Calculated properties

1. CsB3O5 (space group Cc), start: r²SCAN: G0W0 from r²SCAN min. E<sub>g</sub>^dir (G0W0, r2SCAN start) 8.65 eV, G₀W₀/r²SCAN gap difference E<sub>g</sub>(direct) − E<sub>g</sub>(fundamental) 0.16 eV [observed: CsB3O5 (P212121): optical gap 7.42 eV (absorption edge)]
2. Zr<sub>2</sub>AsO<sub>2</sub> (space group P6<sub>3</sub>/mmc, No. 194): DFT-PBE net magnetic moment μ 0.0 Bohr magnetons per atom
3. strontium niobium oxide (Sr<sub>3</sub>Nb<sub>2</sub>O<sub>8</sub>) (space group R-3m, No. 166): DFT-r2SCAN D<sub>calc</sub> 4.70 g/cm³, formation energy with respect to competing phases 62 meV atom⁻¹, cohesive energy 6.29 eV/atom
4. lithium iron palladium nitride (Li<sub>2</sub>Fe<sub>11</sub>Pd<sub>3</sub>N<sub>4</sub>) (space group C2/m, No. 12): DFT-r2SCAN net magnetic moment μ 1.6 Bohr magnetons per atom
5. La<sub>4</sub>I<sub>9</sub>Br<sub>3</sub> (space group Pm, No. 6): r²SCAN+rVV10 D<sub>calc</sub> 5.43 g/cm³, formation energy with respect to competing phases 11 meV atom⁻¹, cohesive energy 4.05 eV/atom
6. Sc-Rh-Pt-Sn compound Sc<sub>3</sub>Rh<sub>2</sub>PtSn<sub>3</sub> (space group P-62m, No. 189): DFT-r2SCAN net magnetic moment μ 0.0 Bohr magnetons per atom
7. Tl3Lu2Br9 (space group P-3m1): DFT-PBE calculated bandgap energy 3.4 eV
8. anosovite-type Ta<sub>3</sub>N<sub>5</sub>: DFT-PBE mean atomic volume 13 A^3/atom [observed: volume 12.73 Å³/atom (diffraction)]
9. CoAlCl5 (space group C2/c): r²SCAN+U largest local moment 2.66 μB, saturation magnetization 0.00 T, energetic preference for ferromagnetism over the lowest-lying alternative ordering -11 meV per magnetic atom
10. ThFeI<sub>5</sub>Cl (space group P1, No. 1): r²SCAN+U D<sub>calc</sub> 4.55 g/cm³, formation energy with respect to competing phases 70 meV atom⁻¹
11. NeCoF<sub>3</sub> (space group I4/mcm, No. 140): r²SCAN+U net magnetic moment μ 0.0 Bohr magnetons per atom
12. Zr<sub>4</sub>GaSe<sub>4</sub>S<sub>4</sub> (space group F-43m, No. 216): DFT-PBE formation energy from the elements -1.3 eV/atom
13. vacancy-ordered double perovskite Rb2SnBr6 (space group Fm-3m): r²SCAN+rVV10 D<sub>calc</sub> 4.29 g/cm³, formation energy with respect to competing phases -103 meV atom⁻¹, cohesive energy 2.94 eV/atom
14. Zr<sub>3</sub>YC<sub>3</sub>N (space group P4/mmm, No. 123): DFT-r2SCAN D<sub>calc</sub> 6.36 g/cm³, formation energy with respect to competing phases 55 meV atom⁻¹, cohesive energy 7.29 eV/atom, N(E<sub>F</sub>) 0.09 per eV per atom
15. MnCoIrSi (space group F-43m), double counting: fixed, kelvin: 600: PBEsol+DMFT at 600 K with a fixed double counting, paramagnetic DMFT bandgap E<sub>g</sub> in the PM phase 0.0 eV, maximum persistent local magnetic moment along one axis in the paramagnetic state (DMFT) 3.5 μB, highest DMFT-calculated instantaneous local moment along the quantization axis 3.68 μB
16. BaZrF6 (space group Cmme): r²SCAN+rVV10 D<sub>calc</sub> 4.86 g/cm³, formation energy with respect to competing phases 16 meV atom⁻¹, cohesive energy 5.90 eV/atom
17. vanadium fluoride (VF<sub>2</sub>) (space group I4<sub>1</sub>/amd, No. 141), bands: r2scan: DFT-r2SCAN frontier d-band width W 1.50 eV, t<sub>max</sub> (frontier d bands) 0.219 eV, variation in orbital energy among the frontier d orbitals 0.08 eV
18. rubidium lithium scandium bromide (Rb<sub>2</sub>LiScBr<sub>6</sub>) (space group Fm-3m, No. 225): diffusion Monte Carlo on cohesion (with LDA's fixed nodes) diffusion Monte Carlo cohesive energy 3.62 eV/atom
19. Fe<sub>2</sub>OCl<sub>4</sub> (space group Cmc2<sub>1</sub>, No. 36): r²SCAN+U+rVV10 D<sub>calc</sub> 3.04 g/cm³, formation energy with respect to competing phases 149 meV atom⁻¹
20. K-Na-Sn-Bi compound KNaSn<sub>2</sub>Bi<sub>2</sub> (space group P6<sub>3</sub>mc, No. 186): DFT-r2SCAN mean atomic volume 36 A^3/atom
21. rubidium manganese copper arsenide (RbMn<sub>2</sub>CuAs<sub>2</sub>) (space group P4/nmm, No. 129): r²SCAN+rVV10 largest local moment 3.98 μB, saturation magnetization 0.00 T, energetic preference for ferromagnetism over the lowest-lying alternative ordering -379.6 meV per magnetic atom
22. LiAlC<sub>2</sub>O<sub>6</sub> (space group R-3, No. 148): an optimally tuned hybrid calculated bandgap energy 9.0 eV
23. lithium manganese antimonide (LiMnSb) (space group P4/nmm, No. 129): DFT-PBE mean atomic volume 20 A^3/atom
24. Ta-Rh-Sn compound TaRhSn (space group P-62c, No. 190): DFT-r2SCAN calculated bandgap energy 0.0 eV